DFT results

[r²SCAN] magnesium zinc nitride (Mg2ZnN2) in P3m1: volume per atom = 11.3 Å³/atom
[rev-vdW-DF2] In2Sb2Te3 in R-3m: volume per atom = 31.0 Å³/atom
[r²SCAN] erbium cobalt germanide (ErCoGe) in P-62m: volume per atom = 17.6 Å³/atom
[r2SCAN+rVV10] gallium aluminum nitride (GaAlN2) in P3m1: volume per atom = 10.8 Å³/atom
[r2SCAN+rVV10] L12 Zr3In: volume per atom = 22.0 Å³/atom; vs experiment: volume 22.18 Å³/atom (diffraction)
[r2SCAN+U] chromium oxide (CrO2) in Cmcm: volume per atom = 11.1 Å³/atom; vs experiment: CrO2 (P42/mnm): volume 9.50 Å³/atom (diffraction)
[r2SCAN+rVV10] scandium tin telluride (Sc2SnTe) in R-3m: volume per atom = 25.4 Å³/atom
[r2SCAN+rVV10] K3NaMg2Si2O8 in Pca21: volume per atom = 13.9 Å³/atom
[r²SCAN] olivine-type Ca2GeO4: volume per atom = 14.4 Å³/atom; vs experiment: volume 14.46 Å³/atom (295 K, diffraction)
[r²SCAN] lanthanum manganese germanide (LaMn2Ge2) in I4/mmm: volume per atom = 19.7 Å³/atom
[r²SCAN] SiO2 in I-42d: volume per atom = 14.9 Å³/atom; vs experiment: SiO2 (P3121): volume 12.58 Å³/atom (diffraction)
[HSE06+D3] GeSb4S7 in P-3m1: volume per atom = 22.3 Å³/atom
[HSE06+D3] MoS2 in P-6m2: volume per atom = 18.3 Å³/atom; vs experiment: MoS2 (R3m): volume 17.68 Å³/atom (diffraction)
[r²SCAN] CoAl(BO3)2 in P21/c: volume per atom = 7.9 Å³/atom
[r²SCAN] Cs2Ga2O(AsO4)2 in P-1: volume per atom = 18.2 Å³/atom
[r²SCAN] Zr-Ta-Nb-Pb compound Zr2TaNb6Pb in P4/mmm, spin polarization neglected: volume per atom = 19.9 Å³/atom
[r2SCAN+rVV10] SrGe5(P2Se6)3 in Pc: volume per atom = 25.6 Å³/atom
[r2SCAN+rVV10] NaLi2Ba3Ag2Po2Te6 in Cmm2: volume per atom = 30.8 Å³/atom
[r²SCAN] Ta-Mn-Co compound TaMnCo2 in Fm-3m: volume per atom = 13.2 Å³/atom
[r²SCAN] HfTaNbON4 in Cmc21: volume per atom = 13.2 Å³/atom
[PBE0] FeAlBP3O12 in P-3: volume per atom = 11.3 Å³/atom
[r2SCANh] wurtz-stannite Ag2CdGeS4: volume per atom = 23.0 Å³/atom
[PBEsol] calcium indium nitride (Ca2InN) in Cmcm: volume per atom = 21.3 Å³/atom; vs experiment: volume 22.16 Å³/atom (diffraction)
[r²SCAN] Sc2GeAsO2 in P21/m: volume per atom = 15.7 Å³/atom
[HSE06] Cs-Zn-Sn compound Cs2Zn3Sn2 in I213: volume per atom = 40.0 Å³/atom
[r2SCAN+rVV10] La2Be3B6O15 in Cc: volume per atom = 8.4 Å³/atom
[r²SCAN] CsPt9AgSiSb2 in Amm2: volume per atom = 20.1 Å³/atom
[r2SCAN+rVV10] thulium sulfide (Tm5S7) in C2/m: volume per atom = 23.2 Å³/atom
[HSE06] Sr3Ca2YAlSn5O18 in P21/m: volume per atom = 12.3 Å³/atom
[r²SCAN] ScTa2CN2 in R-3m: volume per atom = 10.9 Å³/atom
[r²SCAN] GaHf3Zr3TaO16 in P1: volume per atom = 11.0 Å³/atom
[r²SCAN] lithium copper telluride (LiCuTe) in F-43m: volume per atom = 18.9 Å³/atom